Compound, Symmetry, Theory, Volume per atom [Å³ per atom], experiment
ScPtCu2, No. 59, DFT (r2SCAN), 15, -
ZrV2B4, No. 71, DFT (r2SCAN), 10, -
Cu4GaP10, No. 160, DFT (r2SCAN), 17, -
Ca2Cu3Ga5, No. 72, DFT (r2SCAN), 18, -
AgSe2O5, No. 60, DFT (r2SCAN), 15, -
MgAu5Zn4, No. 123, DFT (r2SCAN), 16, -
KAgCO3, Pcca, DFT (r2SCAN), 14, "KAgCO3 (Ibca): volume 14.58 Å³/atom (293 K, diffraction)"
TaNb2Pd, No. 65, DFT (r2SCAN), 17, -
LiMnSnS4, No. 74, DFT (r2SCAN), 20, -
Sr2Ru3B5, No. 5, DFT (r2SCAN), 14, -
ScHfIrAu, No. 99, DFT (r2SCAN), 18, -
HgIn2NpCl6, No. 146, r2SCAN+U, 37, -
La2Pd4BiSb3, P-4m2, DFT (r2SCAN), 23, -
La3Co4Ge4, No. 12, DFT (r2SCAN), 20, -
K3Ta3Si2O13, No. 189, DFT (r2SCAN), 13, volume 13.34 Å³/atom (diffraction)
CrRu3P2, Pmc21, DFT (r2SCAN), 13, -